formula; space group; case; method; remark; result; experiment
Al4Ni2Ta3; C222, #21; -; SCAN; -; density of states within about 0.2 eV of the Fermi level 0.772 states/eV per atom; -
PbSSeZn; P3m1, #156; uniaxial strain ∥ [1-100]: -0.75%; PBE+D3(BJ); doubtful: the gap is so narrow that the bands may be inverted; hole mass (harmonic mean over directions) 0.315 m_e; -
F4InK; I-4m2, #119; -; GGA-PBE; doubtful; hole mass (harmonic mean over directions) 4.575 m_e; -
IrCo6; Cmcm; -; SevenNet-l3i5 (machine-learned potential); -; volume 12 Å³/atom; -
AuBiS2; P3m1, #156; -; PET-OMAD-S (machine-learned potential); -; lowest optical phonon at the zone centre (negative if imaginary) 18.02 cm⁻¹; -
O5Ta2; Pmmn, #59; -; GGA-PBE; -; computed smallest direct gap 2.935 eV; O5Ta2 (Amm2): band gap 4.0 eV (powder, diffuse reflectance)
Al2CdMgO8Sc2; Pm, #6; -; LDA; -; computed smallest direct gap 3.101 eV; -
Nd2NiO6Ru; P21/c, #14; -; PBE+U; -; "lattice constant a 5.449 Å; lattice constant b 5.805 Å; lattice constant c 9.453 Å; β of the conventional cell 124.8 °"; a = 5.43, b = 5.679 Å (powder XRD, on the paper's own axes)